When antimony pentoxide (C2/c) is calculated with r2SCAN+D3, the length of lattice vector a is 12.658 angstrom, the cell length b is 4.788 angstrom, the unit-cell edge length c is 5.431 angstrom and the angle β between lattice vectors a and c is 103.84 deg. In the lab, it shows a = 12.65, b = 4.78, c = 5.42 Å (powder, X-ray diffraction, on the paper's own axes). We ran HSE06+D3 on zinc-blende ZnS and found that its length of lattice vector a is 5.359 angstrom. In the lab, it shows a = 5.41 Å (cubic, 300 K). We ran BEEF-vdW on tantalum nickel sulfide (Cmcm) and found that its length of lattice vector a is 3.441 angstrom, its cell length b is 13.020 angstrom and its unit-cell edge length c is 15.240 angstrom. As measured, it has a = 3.415, b = 12.146, c = 15.097 Å (orthorhombic, earlier experimental structure determination, on the paper's own axes). We ran vdW-DF2 on rhombohedral gallium fluoride and found that its length of lattice vector a is 5.047 angstrom and its unit-cell edge length c is 13.471 angstrom. Experiment gives it a = 5, c = 12.97 Å (VF3 type). We ran PBE0 on cesium hexafluorohafnate (P-3m1) and found that its length of lattice vector a is 6.471 angstrom and its unit-cell edge length c is 5.089 angstrom. Measurements on it find a = 6.39, c = 5 Å (hexagonal, powder, X-ray diffraction card). When vacancy-ordered double perovskite cesium tellurium iodide is calculated with AM05, the length of lattice vector a is 11.963 angstrom. Measurements on it find a = 11.709 Å (300 K, time-of-flight neutron powder diffraction). When iseite (Mo3Mn2O8) is calculated with RPBE, the length of lattice vector a is 5.863 angstrom and the unit-cell edge length c is 10.423 angstrom. In the lab, Mo3Mn2O8 (P63mc) shows a = 5.797 Å (Zn2Mo3O8 type, hexagonal). When KYTe2O6 (Pnma) is calculated with rev-vdW-DF2, the length of lattice vector a is 13.449 angstrom, the cell length b is 6.055 angstrom and the unit-cell edge length c is 8.473 angstrom. As measured, KYTe2O6 (Pnma) has a = 13.563, b = 5.991, c = 8.56 Å (298 K, diffraction, on the paper's own axes). When thallium bismuth telluride (R-3m) is calculated with HSE06, the length of lattice vector a is 4.539 angstrom and the unit-cell edge length c is 23.891 angstrom. Measurements on it find a = 4.526, c = 23.116 Å (CsCl2I type). When USi2 (I41/amd) is calculated with revPBE, the length of lattice vector a is 3.929 angstrom and the unit-cell edge length c is 14.265 angstrom. As measured, USi2 (I41/amd) has a = 3.98 Å (X-ray diffraction). We ran PBEsol on D022 Pd3Ta and found that its length of lattice vector a is 3.876 angstrom and its unit-cell edge length c is 7.952 angstrom. As measured, it has a = 3.88, c = 7.978 Å (D022). We ran optB86b-vdW on InTiNi2 (Fm-3m) and found that its length of lattice vector a is 6.077 angstrom. Experimentally, it has a = 6.099 Å (Cu2MnAl type). We ran r2SCAN+rVV10 on niobium pentaiodide (P-1) and found that its length of lattice vector a is 7.031 angstrom, its cell length b is 7.623 angstrom, its unit-cell edge length c is 10.353 angstrom, its unit-cell parameter α is 108.98 deg, its angle β between lattice vectors a and c is 90.95 deg and its unit-cell parameter γ is 116.28 deg. Experiment gives it a = 7.591, b = 10.322, c = 6.977 Å (X-ray diffraction, on the paper's own axes). When silver orthoperiodate (R-3c) is calculated with r2SCAN+D4, the length of lattice vector a is 5.867 angstrom and the unit-cell edge length c is 32.483 angstrom. In experiments on it, a = 5.937, c = 32.147 Å (diffraction). When Nb3Se5Cl7 (P21/m) is calculated with revPBE+D3, the length of lattice vector a is 7.342 angstrom, the cell length b is 12.560 angstrom, the unit-cell edge length c is 7.970 angstrom and the angle β between lattice vectors a and c is 106.31 deg. When cubic silver phosphate is calculated with rev-vdW-DF2, the length of lattice vector a is 6.038 angstrom. In the lab, it shows a = 6.026 Å (diffraction). When CoTiO3 (R-3) is calculated with optB86b-vdW, the length of lattice vector a is 5.025 angstrom and the unit-cell edge length c is 13.883 angstrom. In experiments on it, a = 5.066, c = 13.918 Å (ilmenite type, 298 K, X-ray diffraction). When rhombohedral CsGeBr3 (R3m) is calculated with HSE06, the length of lattice vector a is 8.022 angstrom and the unit-cell edge length c is 10.362 angstrom. Experiment gives it a = 7.905, c = 9.976 Å (powder X-ray diffraction). We ran LDA on chalcopyrite LiInTe2 (I-42d) and found that its length of lattice vector a is 6.323 angstrom and its unit-cell edge length c is 12.436 angstrom. Experimentally, it has a = 6.418, c = 12.498 Å (chalcopyrite). When Nd10OSe14 (I41/acd) is calculated with vdW-DF2, the length of lattice vector a is 16.182 angstrom and the unit-cell edge length c is 21.465 angstrom. In the lab, it shows a = 15.598, c = 20.629 Å (293 K, diffraction). We ran PBE0 on α-cobalt(II) iodide and found that its length of lattice vector a is 4.061 angstrom and its unit-cell edge length c is 7.424 angstrom. Measurements on CoI2 (P-3m1) find a = 3.96, c = 6.65 Å (CdI2 type). When NaCl-type praseodymium arsenide is calculated with BEEF-vdW, the length of lattice vector a is 6.110 angstrom. In experiments on it, a = 6 Å (NaCl type (B1)). When Bi2Ca (Cmcm) is calculated with OFR2, the length of lattice vector a is 4.740 angstrom, the cell length b is 17.110 angstrom and the unit-cell edge length c is 4.458 angstrom. Experimentally, it has a = 4.696, b = 17.081, c = 4.611 Å (orthorhombic ZrSi2 type, 300 K, powder XRD, on the paper's own axes). We ran B3LYP on KIO4 (I41/a) and found that its length of lattice vector a is 5.859 angstrom and its unit-cell edge length c is 12.874 angstrom. Experimentally, it has a = 5.726, c = 12.607 Å (single crystal, 297 K, single-crystal X-ray diffraction).